[PBEsol+SOC] Na₄IrS₄ in C2/m, monoclinic (remark: not the ground state): magnetic moment = 0.24 μB/atom
[vdW-DF2] L12 Ag₃In, uniaxially strained by +1.2% along [110]: volume = 21.7 Å³/atom [measured: unstrained Ag3In (Pm-3m): volume = 17.79 Å³/atom (diffraction)]